Q: What does DD-r2SCANH with spin-orbit coupling give for rhombohedral Ca2MgO6W (R3)?
A: The calculated band gap E_g is 5.81 eV.

Task: estimate the HSE06 with spin-orbit coupling result for cubic S4SbTl3 (I-43m).
Answer: calculated band gap E_g 1.50 eV

Q: What does HSE give for CsNbSe2S (Cmc21)?
A: The calculated smallest direct gap is 0.69 eV.

Q: What does r2SCAN+rVV10 give for Tl3PO4 (Imm2)?
A: The mean atomic volume is 17.7 Å^3/atom.

Q: What does r²SCAN give for ScOBr (Pmmn)?
A: The static dielectric constant κ is 8.6.

Task: estimate the r²SCAN result for cubic LiPbZr2 (Fm-3m).
Answer: net magnetization 0.00 μB per atom

Task: estimate the r²SCAN result for RbAlGeO4 (Pna21).
Answer: mean atomic volume 16.2 Å^3/atom

Q: What does r2SCAN, from the optical spectrum give for SrPd2Tl2 (I4/mmm)?
A: The plasma frequency ω_p of the free electrons is 4.94 eV.

Task: estimate the derived from G0W0 from r2SCAN result for tetragonal Cd3MgSe4 (I-42m) (start: r²SCAN).
Answer: calculated abs(E_g(G0W0) − 2.3 eV) 0.03 eV

Task: estimate the r²SCAN result for monoclinic F6Na3Tl (P21/c).
Answer: crystal density 4.64 g/cm³, energy above the convex hull of competing phases 7 meV/atom and cohesive energy (E_coh) 3.67 eV/atom

Task: estimate the HSE result for cubic CsI3Sr (Pm-3m).
Answer: calculated band gap E_g 4.61 eV

Task: estimate the r²SCAN result for trigonal Li2P2Zr (P-3m1).
Answer: mean atomic volume 17.1 Å^3/atom

Q: What does HSE give for PbCl2-type BaBrCl (Pnma)?
A: The calculated band gap E_g is 5.62 eV.

Task: estimate the HSE06+D3 result for CuTe2Br (P21/c).
Answer: mean atomic volume 26.8 Å^3/atom
Experimentally, CuTe2Br (P21/c) has a volume of 28.44 Å³/atom (diffraction).

Task: estimate the HSE06 with spin-orbit coupling result for trigonal HgI2Sn (P-3m1).
Answer: bandgap calculated using HSE06 with SOC 0.13 eV, signed inversion gap at the HSE06 level (positive if normal, negative if inverted) 0.13 eV and HSE06 topological band gap 0.00 eV

Q: What does HSE give for hexagonal As2CuLi2Sm (P63mc) (remark: 4f levels left out)?
A: The calculated smallest direct gap is 1.49 eV.

Q: What does r²SCAN give for monoclinic LiSbSe2 (C2/c)?
A: The calculated smallest direct gap is 0.27 eV.

Q: What does r2SCAN+rVV10 give for KTi4S8 (I4/m)?
A: The crystal density is 3.09 g/cm³, the energy above the convex hull of competing phases is 39 meV/atom, the cohesive energy (E_coh) is 5.03 eV/atom and the DOS(E_F) is 0.36 per eV per atom.

Q: What does r²SCAN give for YIr3GaSi (C2/m)?
A: The mean atomic volume is 16.5 Å^3/atom.

Task: estimate the r²SCAN result for CaMgIn4Sn2 (P4/mmm).
Answer: solar absorption efficiency of a flat surface 16 %, LSPR quality factor −ε′/ε″ (λ = 532 nm) 1.52, reflectivity at 532 nm 80 %, T_vis (daylight, 10 nm thick film) 19 % and difference in reflectivity between polarization directions at a wavelength of 532 nm 5 points

Q: What does r2SCAN+rVV10 give for monoclinic ClGeI2Tl (Cc)?
A: The crystal density is 5.28 g/cm³, the energy above the convex hull of competing phases is 42 meV/atom and the cohesive energy (E_coh) is 2.77 eV/atom.

Q: What does r2SCAN, of the electrons alone, at long wavelengths give for rhombohedral BH4K (R3m)?
A: The refractive index n is 1.437 and the birefringence is 0.002.
As measured, BH4K (Fm-3m) has a refractive index of 1.494.

Task: estimate the r²SCAN result for orthorhombic BCoV (Pnma).
Answer: mean atomic volume 9.3 Å^3/atom

Q: What does r2SCAN+D4, averaged at 300 K give for rhombohedral Ge5SeTe4 (R3m)?
A: The average effective mass of holes is 0.48 m0.

Task: estimate the GGA-PBEsol result for rhombohedral Ca2Pd3Zn (R-3m).
Answer: formation enthalpy -0.71 eV/atom

Q: What does vdW-DF3-opt2 give for Nb2CS2 (R-3m)?
A: The mean atomic volume is 15.6 Å^3/atom.
Experimentally, it has a volume of 15.76 Å³/atom (diffraction).

Q: What does r2SCAN+rVV10 give for monoclinic Br6CaTl4 (C2/m)?
A: The calculated band gap E_g is 3.23 eV.

Task: estimate the HSE06+D3 result for tetragonal AgBr4Ga (P-42c).
Answer: calculated smallest direct gap 3.97 eV, crystal density 4.34 g/cm³ and energy above the convex hull of competing phases -13 meV/atom

Task: estimate the r²SCAN result for inverse Heusler CoFe2Ga.
Answer: net magnetization 1.60 μB per atom
Measurements on CoFe2Ga (L2_1, Fm-3m) find a saturation moment per atom of 1.27 μB.

Q: What does r2SCAN+rVV10 give for trigonal Eu2F6Sn (P-3m1)?
A: The crystal density is 6.14 g/cm³, the energy above the convex hull of competing phases is 186 meV/atom, the cohesive energy (E_coh) is 5.04 eV/atom and the DOS(E_F) is 0.38 per eV per atom.

Q: What does r2SCAN, of the electrons alone, at long wavelengths give for monoclinic GePbS3 (P21)?
A: The birefringence is 0.237 and the refractive index n is 2.624.

Task: estimate the an optimally tuned hybrid (PBE-based, with a spin-orbit correction) result for orthorhombic O7SeTe2 (Pmn21).
Answer: calculated E_g^dir − E_g (optimally tuned hybrid) 0.12 eV